Computed values

r²SCAN+D3 gives L21 Cu$_2$MnAl an a-axis length of 5.868 angstrom. When it is measured, a = 5.95 Å (L21, 298 K).
BEEF-vdW predicts that Cs$_3$Sb$_2$Br$_9$ (caesium antimony bromide) (P$\bar{3}$m1) has a ΔE$_f$ of -1.26 eV/atom.
revPBE predicts that wolframite-type magnesium wolframate (P2/c) (remark: without LO-TO splitting) has an ω$_{max}$(Γ) of 873 cm^-1. As measured, it has a highest zone-centre phonon of 916.8 cm⁻¹ (wolframite, highest Raman-active mode (Ag); infrared modes not listed, Raman spectroscopy).
PBE gives gamma-indium(II) selenide an a-axis length of 4.088 angstrom and a lattice parameter c of 28.018 angstrom. In experiments on it, a = 4.015 Å (rhombohedral).
BLYP predicts that CdI2-type GeI2 (P-3m1) (remark: it relaxed far from the starting structure) has a V/N of 73.1 Å³/atom. When GeI2 (P-6m2) is measured, the volume is 32.94 Å³/atom (diffraction).
r²SCAN0 predicts that K$_4$Ge(P$_2$S$_6$)$_2$ (C2/c) (on the r2SCAN+rVV10 structure) has a calculated E$_g$ (direct) of 4.14 eV.
revTPSS gives D022 VPt3 (I4/mmm) an a-axis length of 3.841 angstrom and a lattice parameter c of 7.830 angstrom. In the lab, VPt3 (I4/mmm) shows a = 3.861, c = 7.824 Å (diffraction).
r²SCAN+D4 gives B33 HfPt (Cmcm) a ΔE$_f$ of -1.20 eV/atom. Experiment gives it a formation enthalpy of -226 kJ/mol (experimental value quoted from Gachon et al.).
r²SCAN with spin-orbit coupling predicts that CuInTe$_2$ (copper indium ditelluride) (I$\bar{4}$2d) (on the r2SCAN+rVV10 structure) (remark: by independent particles and with the shift to HSE06's gap) has an electronic part of the relative permittivity (ε$_{el}$) of 10.5. In experiments on CuInTe2 (I-42d), the electronic permittivity is 9.2 (298 K).
revPBE+D3 gives B1 common salt a highest phonon frequency as q → 0 including the nonanalytic term of 267 cm^-1 and a LO(Γ) frequency of 267 cm^-1. Experimentally, it has a zone-centre LO phonon of 33 meV.
r2SCAN gives nichromite (nickel(II) chromite) a ΔE$_f$ of -2.06 eV/atom. Measurements on it find a formation enthalpy of -1375.7 kJ/mol (cubic, 298 K).
rev-vdW-DF2 predicts that K$_3$GdF$_6$ (P2$_1$/c) has a calculated band-gap energy of 4.58 eV.